Q: What does HSE06+D3(BJ) give for copper gallium telluride (CuGaTe2) (Pm, No. 6)?
A: The calculated band gap is 0.5 eV.
When CuGaTe2 (I-42d) is measured, the band gap is 1.24 eV (at about 300 K).

Q: What does PBEsol+SOC give for Ni2CoAl4 (P4/mmm, No. 123)?
A: The calculated band gap is 0.0 eV.

Q: What does DFT-PBEsol give for Zn2SiO4 (I-42d) (-3% uniaxial strain along [001])?
A: The calculated band gap is 2.7 eV.
In experiments on unstrained Zn2SiO4 (willemite, R-3), the band gap is 5.4 eV.

Task: estimate the optB88-vdW result for CaRuCuSi2 (I-4m2, No. 119) (-0.5% biaxial strain in the (001) plane).
Answer: calculated band gap 0.0 eV

Q: What does HSE06+D3(BJ) give for Ga4TeS3 (C2/m) (P1 order with 50% unlike pairs)?
A: The calculated band gap is 1.9 eV.

Task: estimate the DD-r2SCANH result for InSiS3 (P-31m, No. 162) (+2% uniaxial strain along [1-100]).
Answer: calculated band gap 2.5 eV

Task: estimate the HSEsol result for ordered Ga0.25Al0.75As (R3m, No. 160) (-3% biaxial strain in the (0001) plane).
Answer: calculated band gap 1.7 eV
Measurements on unstrained Ga0.25Al0.75As (alloy, F-43m) find a band gap of 2.0 eV (300 K, indirect, Schottky barrier photoresponse).

Task: estimate the GW (G₀W₀@PBE) result for SrNiSeO6 (P312).
Answer: calculated band gap 2.5 eV

Task: estimate the PBEsol+SOC result for Ir8Fe (I4/mmm).
Answer: calculated band gap 0.0 eV

Q: What does DFT-HSE06 give for Sr4Pd8Bi3Sb (Fmm2) (-1.5% biaxial strain in the (010) plane)?
A: The calculated band gap is 0.0 eV.

Task: estimate the DFT (LDA) result for TaMoN2 (P-3m1, No. 164).
Answer: calculated band gap 0.0 eV

Task: estimate the BEEF-vdW result for Au6In2Bi (C2/m, No. 12).
Answer: calculated band gap 0.0 eV

Task: estimate the DFT-HSE06 result for RbAgF6 (R-3) (remark: doubtful: two programs disagree under PBEsol).
Answer: calculated band gap 3.8 eV

Q: What does DFT-HSE06 give for PdPt3In4 (Im-3m, No. 229) (+0.75% uniaxial strain along [110])?
A: The calculated band gap is 0.0 eV.

Task: estimate the DFT-PBEsol result for Ti2PdNiSi4 (Pm, No. 6) (on the lattice of Hf2PdNiSi4).
Answer: calculated band gap 0.0 eV

Task: estimate the HSE06+D3(BJ) result for C2N2Se3 (Pnma, No. 62) (at 3 GPa).
Answer: calculated band gap 2.7 eV

Task: estimate the mBEEF result for Ta2Ru4CoNi (P4/mmm, No. 123) (-2% uniaxial strain along [001]).
Answer: calculated band gap 0.0 eV

Q: What does DFT-HSE06 give for Rh2In3 (P-3m1, No. 164)?
A: The calculated band gap is 0.0 eV.

Q: What does DD-r2SCANH give for Li7TaO6 (R3)?
A: The calculated band gap is 7.6 eV.

Q: What does DFT-HSE06 give for Ca2Ni3CuSiGe (P3m1, No. 156)?
A: The calculated band gap is 0.0 eV.

Q: What does DFT (LDA) give for ScNiAl2 (Cmcm, No. 63) (+2.4% uniaxial strain along [100])?
A: The calculated band gap is 0.0 eV.

Task: estimate the AM05 result for La2Li2HfZrPt4 (C222).
Answer: calculated band gap 0.0 eV

Q: What does HSE06+D3(BJ) give for C6H6Se6 (P21/c, No. 14)?
A: The calculated band gap is 2.9 eV.

Task: estimate the DSH result for SiO2 (P6322) (-2.4% uniaxial strain along [11-20]).
Answer: calculated band gap 10.6 eV
In the lab, unstrained SiO2 (amorphous, fused silica) shows a band gap of 9.0 eV (298 K).

Q: What does DFT (LDA) give for GeBiTe3 (P-31m, No. 162)?
A: The calculated band gap is 0.2 eV.

Q: What does vdW-DF2 give for HfTa2Te6 (C2/m) (at 1 GPa)?
A: The calculated band gap is 0.0 eV.

Task: estimate the DD-r2SCANH result for Sr2NbIrO6 (Fm-3m, No. 225).
Answer: calculated band gap 3.0 eV

Task: estimate the DFT-HSE06 result for Ba3ZnAs2O (P4/mmm, No. 123).
Answer: calculated band gap 1.1 eV

Task: estimate the PBEsol+DMFT result for Pt3Au3NiSn (Amm2, No. 38).
Answer: calculated band gap 0.0 eV

Q: What does DFT-PBEsol give for Cu2ZnSiS4 (Pc) (-4.5% biaxial strain in the (001) plane)?
A: The calculated band gap is 1.5 eV.
When unstrained Cu2ZnSiS4 (orthorhombic, wurtzite-derived, Pmn21) is measured, the band gap is 2.94 eV.

Task: estimate the MVS result for C20H12F2N4O4 (Cc) (remark: doubtful: the cells may differ in a second way, such as a distortion that only some of them made, so their differences needn't come from the stated change).
Answer: calculated band gap 1.5 eV

Task: estimate the SG4 result for Cu5Al4 (I4/mmm, No. 139).
Answer: calculated band gap 0.0 eV